1. BaNaZn₂Ge₂ [P6̄m2]: MACE-MPA-0 (machine-learned potential) (remark: doubtful: it relaxed to a cell whose proportions differ from the given one's by over 8%) lowest optical phonon at the zone centre (negative if imaginary) 66.24 cm⁻¹
2. Pb₂Ir₂O₅ [P4/mmm]: PBE density of states within about 0.2 eV of the Fermi level 0.603 states/eV per atom, spin polarisation near the Fermi level -18.92 %, largest spin moment on one atom 0.681 μB
3. ordered Ba₀.₅Ca₀.₅TiO₃ [Imm2]: TASK mean electron mass 1.00 m_e
4. CuSn₃O₄ [P4/mmm], lattice parameters set to CdSn₃O₄ values: PBE density of states within about 0.2 eV of the Fermi level 0.469 states/eV per atom, spin polarisation near the Fermi level -28.19 %, largest spin moment on one atom 0.235 μB
5. Li₂MgZrO₄ [I4̄m2], uniaxial ε_[001] = +1.6%, ε_⊥ = 0: PBEsol energy relative to the unstrained cell 0.837 meV/atom, uniaxial stress, positive in tension 1.696 GPa
6. Ce₃SnO₈ [C2/m]: MACE-MPA-0+D3(BJ) (machine-learned potential) lowest optical phonon at the zone centre (negative if imaginary) 107.8 cm⁻¹
7. Mg₃SeTe₂ [P3m1]: PBE mean electron mass 0.19 m_e
8. FeNiB2 [Amm2], -1.5% biaxial strain in the (001) plane, other dimensions held: PBEsol density of states within about 0.2 eV of the Fermi level 0.452 states/eV per atom, mean Fermi velocity 3.006 10⁵ m/s, spin polarisation near the Fermi level 5.01 %, largest spin moment on one atom 0.860 μB, mean in-plane stress, positive in tension -10.82 GPa
9. SnGe3O8 [Pmmm]: PBE mean electron mass 0.18 m_e
10. face-centered cubic tin: LDA volume 25.7 Å³/atom; vs experiment: Sn (I41/amd): volume = 27.05 Å³/atom (diffraction)
11. TiVSi₂ [Pmmm]: PET-MAD-S 1.6 (machine-learned potential) lowest optical phonon at the zone centre (negative if imaginary) 87.24 cm⁻¹
12. Cd₃SSeTe [Cm]: PBEsol calculated band gap 0.00 eV
13. BaScIr₆Si₄ [P6/mmm]: PBEsol energy of formation -0.70 eV/atom
14. Al₃PAsSb [Imm2]: LDA lowest optical phonon at the zone centre (negative if imaginary) 69.73 cm⁻¹
15. InGaAlAs₃ [P3m1]: PBE (remark: without LO-TO splitting) top optical phonon 348 cm-1
16. Ga₄N₃Cl₃, freestanding sheet, uniaxial ε = -2% along the shortest lattice translation: PBE+D3(BJ) (remark: doubtful) ionization energy 6.44 eV
17. K₂LiSbI₆ [Fm3̄m]: PBEsol energy of formation -1.09 eV/atom
18. SrPbTi₂O₆ [Pmm2], -2.25% biaxial strain in (010), no Poisson relaxation: PBEsol (remark: doubtful) hole mass (harmonic mean over directions) 0.800 m_e
19. AlGa5N6 [P-6m2]: LDA volume 12.8 Å³/atom
20. Ce₂ZrO₆ [Immm]: PBE lattice constant a 3.799 Å, lattice constant b 5.350 Å, lattice constant c 11.30 Å, density 6.758 g/cm³, mean distance to the nearest neighbour 2.263 Å, shortest distance from Zr to another atom 2.228 Å
21. NbWN₂I₂ [Cm]: PBE+D3(BJ) energy of formation -0.12 eV/atom
22. rock-salt ZrN [Fm-3m]: PBE density of states within about 0.2 eV of the Fermi level 0.338 states/eV per atom, mean Fermi velocity 10.07 10⁵ m/s, shear modulus (Hill average) 151.4 GPa, Young's modulus (Hill average) 378.1 GPa, elastic constant C11 534.2 GPa, elastic constant C12 108.5 GPa; vs experiment: shear modulus = 160 GPa, Young's modulus = 510 GPa (fcc), C11 = 471 GPa (295 K, neutron scattering), C12 = 88 GPa (295 K, neutron scattering)
23. Al₃As₂Sb [I4̄m2]: PW91 hole mass (harmonic mean over directions) 0.202 m_e
24. TiSnS₄ [P3m1], under an applied pressure of 1.5 GPa: GLLB-SC calculated band gap 0.79 eV
25. Mn2CrSO7 [P21]: PBE+U largest spin moment on one atom 4.610 μB
26. InAl5Sb6 [P3m1]: PBEsol lowest optical phonon at the zone centre (negative if imaginary) 27.26 cm⁻¹
27. aluminum nitride [Fm3̄m]: PBEsol calculated smallest direct gap 5.395 eV; vs experiment: AlN (F-43m): smallest direct gap = 5.93 eV (film, spectroscopic ellipsometry)
28. ordered Ga₀.₈Al₀.₂Sb [I4̄]: PBE volume 30.0 Å³/atom
29. FeNiO₂ [P2/m]: PBE mean distance from the Fe site to its 6 nearest neighbours 2.129 Å
30. GaAlN2 [P3m1], +2% biaxial strain in the (0001) plane, other dimensions held: GW (G0W0 from PBE) calculated smallest direct gap 3.969 eV
31. Pb₂TiSnO₆ [I4/m]: MACE-MPA-0 (machine-learned potential) volume 13.2 Å³/atom
32. ZnCdSSe [Pm], +2% uniaxial strain along [010]: Stillinger-Weber (force field) volume 23.9 Å³/atom